Ti (Fm-3m) | PBE | volume: 17.3 Å³ per atom [expt.: Ti (P63/mmc): volume = 17.66 Å³/atom (diffraction)]
Cd₄YPO₄ (No. 123), (001)-plane biaxial strain: +1.6% | LDA (remark: doubtful: the k-mesh, or the interpolation on it, may be too coarse) | N(EF): 0.013 states/eV per atom
TiHfS₄ (No. 119), (100)-plane biaxial strain: +0.5% | HSEsol | theoretical electronic band gap: 0.47 eV
AlGaIn₂Sb₄ (No. 115), +3% uniaxial strain parallel to [001] | PBEsol | elastic strain energy: 3.988 meV atom⁻¹ | stress along the uniaxial loading direction (positive for tension): 1.394 GPa
SnCdCu₂O₄ (No. 12), (100)-plane biaxial strain: -1.2% | GLLB-SC | theoretical minimum direct band gap: 1.587 eV
CuSb₄ (No. 68) | PBEsol | density ρ: 7.541 g/cc | average nearest-neighbor distance: 2.676 Å | cell length a: 6.153 Å | cell parameter along the b axis: 12.22 Å | lattice parameter c: 6.447 Å | ⟨d⟩ from the Sb site to its 9 NNs: 3.168 Å
Ni2Cu3 (C2/m), -0.75% biaxial strain in the (100) plane | PBE | volume: 11.3 Å³ per atom
CdPbSeTe (No. 160) | LDA | lowest zone-center optical phonon frequency (negative if imaginary): 67.67 cm^-1
BiPO₄ (No. 63), (010)-plane biaxial strain: +1.5% | PBEsol | elastic strain energy: 3.433 meV atom⁻¹ | mean biaxial stress (tension positive): 2.839 GPa
VHfN₂ (No. 123), ferromagnetically ordered | PBE | net magnetization: 0.30 μB per atom
SnCdO₂ (No. 129), in the unit cell of ZnSnO₂ | PBEsol | N(E) within ~0.2 eV of EF: 0.179 states/eV per atom
ZrWS₄ (No. 187) | PBEsol (remark: doubtful: it includes the strain energy of another functional's geometry) | E_f: -1.08 eV per atom
B₆P (No. 166), external pressure of 1.5 GPa | HSE06@PBE | theoretical minimum direct band gap: 3.486 eV
HfPt2Te6 (C2/m) | PBE (remark: doubtful: it includes the strain energy of another functional's geometry) | E_f: -0.40 eV per atom
BiGaI (No. 164) | r²SCAN+rVV10 | theoretical electronic band gap: 0.00 eV
Ga₂SeS (No. 186), ε_biax = -1.5% in the (0001) plane, all other strains zero | PBEsol+D3(BJ) | directionally averaged hole effective mass (harmonic mean): 0.301 m₀ | elastic strain energy: 4.933 meV atom⁻¹ | mean biaxial stress (tension positive): -2.260 GPa